When trigonal ZnPbSeTe [P3m1, No. 156] is calculated with r2SCAN (remark: without LO-TO splitting), the highest phonon wavenumber at q = 0 (without LO–TO splitting) is 202 1/cm.
We ran PET-OMat-S (machine-learned potential) on tetragonal GeO2 (remark: without LO-TO splitting) and found that its highest phonon wavenumber at q = 0 (without LO–TO splitting) is 780 1/cm. Experiment gives GeO2 (P42/mnm) a highest zone-centre phonon of 873 cm⁻¹ (rutile-type, 300 K, micro-Raman spectroscopy).
We ran PBE on w-BN (remark: without LO-TO splitting) and found that its highest phonon wavenumber at q = 0 (without LO–TO splitting) is 1110 1/cm. As measured, BN (hexagonal, AA' stacking, P63/mmc) has a highest zone-centre phonon of 1367 cm⁻¹ (infrared spectroscopy).
We ran PBE on rhombohedral ordered Al0.5Ga0.5F3 [R-3, No. 148] (+1.5% biaxial strain in the (0001) plane) (remark: without LO-TO splitting) and found that its highest phonon wavenumber at q = 0 (without LO–TO splitting) is 655 1/cm.
We ran MACE-MPA-0+D3(BJ) (machine-learned potential) on hexagonal AuCl [P63mc, No. 186] (remark: without LO-TO splitting) and found that its highest phonon wavenumber at q = 0 (without LO–TO splitting) is 304 1/cm.
When tetragonal Sc5InN6 [P4/mmm, No. 123] is calculated with PBEsol (remark: without LO-TO splitting), the highest phonon wavenumber at q = 0 (without LO–TO splitting) is 615 1/cm.
We ran r2SCAN+D3(BJ)-ATM on rock-salt NaF [Fm-3m] (remark: without LO-TO splitting) and found that its highest phonon wavenumber at q = 0 (without LO–TO splitting) is 270 1/cm. As measured, it has a highest zone-centre phonon of 250.5 cm⁻¹.
When CaCdSbI [Pmm2] (at 1 GPa) is calculated with PBE (remark: without LO-TO splitting), the highest phonon wavenumber at q = 0 (without LO–TO splitting) is 210 1/cm.
When rocksalt YBi is calculated with r2SCAN (remark: without LO-TO splitting), the highest phonon wavenumber at q = 0 (without LO–TO splitting) is 139 1/cm.
When B2NP [P-6m2] (at 2 GPa) is calculated with GFN1-xTB (tight binding) (remark: without LO-TO splitting), the highest phonon wavenumber at q = 0 (without LO–TO splitting) is 1375 1/cm.
When rhombohedral Ga2CS [R3m, No. 160] (+1% uniaxial strain along [0001]) is calculated with PBEsol (remark: without LO-TO splitting), the highest phonon wavenumber at q = 0 (without LO–TO splitting) is 630 1/cm.
We ran MACE-MPA-0 (machine-learned potential) on orthorhombic Li2AgP [Cmcm, No. 63] (remark: without LO-TO splitting) and found that its highest phonon wavenumber at q = 0 (without LO–TO splitting) is 392 1/cm.
We ran PET-MAD-S 1.6+D3(BJ) (machine-learned potential) on trigonal PtS2 [P-3m1, No. 164] (+0.8% uniaxial strain along [1-100]) (remark: doubtful: it relaxed to a cell whose proportions differ from the given one's by over 8%; without LO-TO splitting) and found that its highest phonon wavenumber at q = 0 (without LO–TO splitting) is 350 1/cm. As measured, PtS2 (P-3m1) has a highest zone-centre phonon of 343 cm⁻¹ (film, Raman).
We ran PBEsol on cubic CsPbBr3 (+1.5% uniaxial strain along [110]) (remark: without LO-TO splitting) and found that its highest phonon wavenumber at q = 0 (without LO–TO splitting) is 103 1/cm.
We ran LDA on Ga [Cmce] (-2% uniaxial strain along [010]) (remark: without LO-TO splitting) and found that its highest phonon wavenumber at q = 0 (without LO–TO splitting) is 241 1/cm. Measurements on unstrained Ga (Cmce) find a highest zone-centre phonon of 246 cm⁻¹ (Raman scattering).
When P-AuBr is calculated with vdW-DF-C09 (remark: without LO-TO splitting), the highest phonon wavenumber at q = 0 (without LO–TO splitting) is 246 1/cm.
We ran MACE-MPA-0 (machine-learned potential) on trigonal Ga2AlPAs2 [P3m1, No. 156] (remark: without LO-TO splitting) and found that its highest phonon wavenumber at q = 0 (without LO–TO splitting) is 388 1/cm.
We ran PBEsol on monoclinic Y2InAlN4 [P2/m, No. 10] (remark: without LO-TO splitting) and found that its highest phonon wavenumber at q = 0 (without LO–TO splitting) is 624 1/cm.
When ε-FeSi (+2.4% uniaxial strain along [001]) is calculated with r2SCAN (remark: without LO-TO splitting), the highest phonon wavenumber at q = 0 (without LO–TO splitting) is 485 1/cm. In the lab, unstrained FeSi (cubic B20, P213) shows a highest zone-centre phonon of 454 cm⁻¹ (single crystal, 4 K, far-infrared reflectivity).
We ran PBEsol on trigonal Zn2AsBr [P3m1, No. 156] (remark: without LO-TO splitting) and found that its highest phonon wavenumber at q = 0 (without LO–TO splitting) is 259 1/cm.
We ran PBEsol on Ruddlesden-Popper Ba2SnO4 [I4/mmm] (+1.5% biaxial strain in the (001) plane) (remark: without LO-TO splitting) and found that its highest phonon wavenumber at q = 0 (without LO–TO splitting) is 543 1/cm.
When TiTaC2 [P4/mmm] (+1% uniaxial strain along [100]) is calculated with r2SCAN (remark: without LO-TO splitting), the highest phonon wavenumber at q = 0 (without LO–TO splitting) is 626 1/cm.
We ran PBE on cubic AlSb [F-43m, No. 216] (remark: without LO-TO splitting) and found that its highest phonon wavenumber at q = 0 (without LO–TO splitting) is 305 1/cm. In the lab, AlSb (F-43m) shows a highest zone-centre phonon of 319 cm⁻¹ (infrared reststrahlen reflectivity).
We ran PET-OMAD-S (machine-learned potential) on ilmenite-type LiNbO3 (at 4 GPa) (remark: without LO-TO splitting) and found that its highest phonon wavenumber at q = 0 (without LO–TO splitting) is 766 1/cm. When LiNbO3 (R-3) at ambient pressure is measured, the highest zone-centre phonon is 738 cm⁻¹ (powder, Raman scattering).